First-principles data

1. TaMnSe2Te2 (P-6m2): LDA (remark: not the ground state) DOS near EF (about ±0.2 eV) 0.782 states/eV per atom, spin polarisation of the electronic states near the Fermi level -15.56 %, largest atomic spin magnetic moment 2.775 μB
2. Rh2LaAs2 (P4/nmm), +1.5% biaxial strain parallel to (001), zero out-of-plane strain: PBE DOS near EF (about ±0.2 eV) 0.766 states/eV per atom, elastic strain energy 7.220 meV atom⁻¹, mean biaxial stress (tension positive) 3.837 GPa
3. La2RuMnO6 (Fm-3m): LDA DOS near EF (about ±0.2 eV) 0.292 states/eV per atom, spin polarisation of the electronic states near the Fermi level -17.82 %, largest atomic spin magnetic moment 2.208 μB
4. ThBi (Pm-3m): r2SCAN DOS near EF (about ±0.2 eV) 1.003 states/eV per atom, mean Fermi velocity ⟨vF⟩ 4.026 10⁵ m/s
5. Cu5Ni4Co (P-6m2): r2SCAN (remark: doubtful) DOS near EF (about ±0.2 eV) 1.078 states/eV per atom
6. Rh (Fm-3m), at 6 GPa: LDA DOS near EF (about ±0.2 eV) 1.184 states/eV per atom, mean Fermi velocity ⟨vF⟩ 6.570 10⁵ m/s
7. BaNa2NBr (P4/mmm), +3% biaxial strain parallel to (110): SCAN DOS near EF (about ±0.2 eV) 0.229 states/eV per atom
8. Au (Fm-3m): PBEsol DOS near EF (about ±0.2 eV) 0.285 states/eV per atom, mean Fermi velocity ⟨vF⟩ 13.37 10⁵ m/s, VRH shear modulus G 25.91 GPa, Hill Young's modulus EH 74.05 GPa, C11 192.7 GPa, C12 163.7 GPa; vs measured: shear modulus 28 GPa (fcc, polycrystal), Young's modulus 79 GPa (fcc), C11 194 GPa (single crystal), C12 157 GPa (fcc, single crystal, 298 K)
9. Fe2Pt (C2/m): PBE DOS near EF (about ±0.2 eV) 0.833 states/eV per atom, spin polarisation of the electronic states near the Fermi level -58.43 %, largest atomic spin magnetic moment 2.773 μB
10. CoFeB2 (P21/m), +2.4% biaxial strain parallel to (010): vdW-DF-C09 (remark: doubtful: the average over energy may be far from the value at the Fermi level itself, and can even change the other way) DOS near EF (about ±0.2 eV) 0.514 states/eV per atom
11. TaNbN2 (Pmma): vdW-DF DOS near EF (about ±0.2 eV) 0.181 states/eV per atom
12. LaIn3 (Pm-3m): r2SCAN DOS near EF (about ±0.2 eV) 0.501 states/eV per atom, VRH shear modulus G 30.72 GPa, Hill Young's modulus EH 77.65 GPa, C11 92.72 GPa, C12 35.83 GPa, C44 32.34 GPa
13. Pt2Co2Fe (I4/mmm): WC DOS near EF (about ±0.2 eV) 0.897 states/eV per atom, spin polarisation of the electronic states near the Fermi level -57.44 %, largest atomic spin magnetic moment 2.767 μB
14. fcc Co, +2.4% biaxial strain parallel to (001), zero out-of-plane strain: PBEsol DOS near EF (about ±0.2 eV) 1.205 states/eV per atom, mean Fermi velocity ⟨vF⟩ 3.650 10⁵ m/s, spin polarisation of the electronic states near the Fermi level -74.36 %, largest atomic spin magnetic moment 1.672 μB, elastic strain energy 17.79 meV atom⁻¹, mean biaxial stress (tension positive) 11.05 GPa; vs measured: Co (cubic close-packed (fcc), nanocrystalline, Fm-3m): ordered moment 1.8 μB (film, 21.6 nm, for Co, 300 K, SQUID magnetometry)
15. TaP (P63/mmc): PBE DOS near EF (about ±0.2 eV) 0.361 states/eV per atom, mean Fermi velocity ⟨vF⟩ 3.739 10⁵ m/s
16. Ta2Nb3N5 (C2/m): r2SCAN+rVV10 DOS near EF (about ±0.2 eV) 0.380 states/eV per atom
17. hcp Al (P63/mmc): PBE DOS near EF (about ±0.2 eV) 0.405 states/eV per atom, mean Fermi velocity ⟨vF⟩ 14.94 10⁵ m/s
18. ZnCuS2 (P3m1), +2% biaxial strain parallel to (0001): PBE DOS near EF (about ±0.2 eV) 0.540 states/eV per atom, mean Fermi velocity ⟨vF⟩ 3.478 10⁵ m/s, elastic strain energy 6.337 meV atom⁻¹, mean biaxial stress (tension positive) 2.640 GPa
19. Sn2AlAu (P-3m1): WC DOS near EF (about ±0.2 eV) 0.397 states/eV per atom, mean Fermi velocity ⟨vF⟩ 7.327 10⁵ m/s
20. 1T-TiTe2 (P-3m1), -2.4% biaxial strain parallel to (0001): LDA DOS near EF (about ±0.2 eV) 0.495 states/eV per atom, mean Fermi velocity ⟨vF⟩ 4.879 10⁵ m/s, elastic strain energy 11.51 meV atom⁻¹, mean biaxial stress (tension positive) -2.831 GPa
21. Bi2RuFeO6 (Pmm2): MS2 (remark: doubtful) DOS near EF (about ±0.2 eV) 0.300 states/eV per atom, spin polarisation of the electronic states near the Fermi level -71.49 %, largest atomic spin magnetic moment 3.687 μB
22. FeHfNO (R3m): PBEsol DOS near EF (about ±0.2 eV) 0.509 states/eV per atom, mean Fermi velocity ⟨vF⟩ 1.942 10⁵ m/s, spin polarisation of the electronic states near the Fermi level -99.98 %, largest atomic spin magnetic moment 2.889 μB
23. Bi2Sb2P3Br3 (Cm): r2SCAN DOS near EF (about ±0.2 eV) 0.266 states/eV per atom
24. Ni3Co3Li2C2 (P-4m2), at the lattice parameters of Mg2Co3Ni3C2: PBEsol DOS near EF (about ±0.2 eV) 0.786 states/eV per atom, spin polarisation of the electronic states near the Fermi level -58.13 %, largest atomic spin magnetic moment 0.482 μB
25. Ti2Cl3Br3, 2D sheet: PBEsol DOS near EF (about ±0.2 eV) 0.451 states/eV per atom, spin polarisation of the electronic states near the Fermi level 99.59 %, largest atomic spin magnetic moment 0.728 μB
26. cubic LaCoO3 (Pm-3m): WC DOS near EF (about ±0.2 eV) 0.848 states/eV per atom, spin polarisation of the electronic states near the Fermi level -80.09 %
27. TaWO4 (Cmmm), +2% biaxial strain in the (001) plane: PBE DOS near EF (about ±0.2 eV) 0.435 states/eV per atom, elastic strain energy 15.21 meV atom⁻¹, mean biaxial stress (tension positive) 10.52 GPa
28. CoIr (R-3m): PBEsol (remark: not the ground state; doubtful) DOS near EF (about ±0.2 eV) 1.382 states/eV per atom
29. CoRh (R-3m), +3.6% biaxial strain parallel to (11-20), zero out-of-plane strain: PBE DOS near EF (about ±0.2 eV) 1.463 states/eV per atom, mean Fermi velocity ⟨vF⟩ 3.313 10⁵ m/s, spin polarisation of the electronic states near the Fermi level -46.71 %, largest atomic spin magnetic moment 2.018 μB, elastic strain energy 45.60 meV atom⁻¹, mean biaxial stress (tension positive) 14.62 GPa
30. Co4CrTi (F-43m), -2.25% biaxial strain parallel to (001): PBEsol DOS near EF (about ±0.2 eV) 1.507 states/eV per atom, spin polarisation of the electronic states near the Fermi level -11.52 %, largest atomic spin magnetic moment 2.487 μB
31. Zn2SSe (R-3m): LDA DOS near EF (about ±0.2 eV) 0.313 states/eV per atom, mean Fermi velocity ⟨vF⟩ 3.834 10⁵ m/s
32. ZnSrBaAs2 (P3m1): PBE (remark: doubtful) DOS near EF (about ±0.2 eV) 0.144 states/eV per atom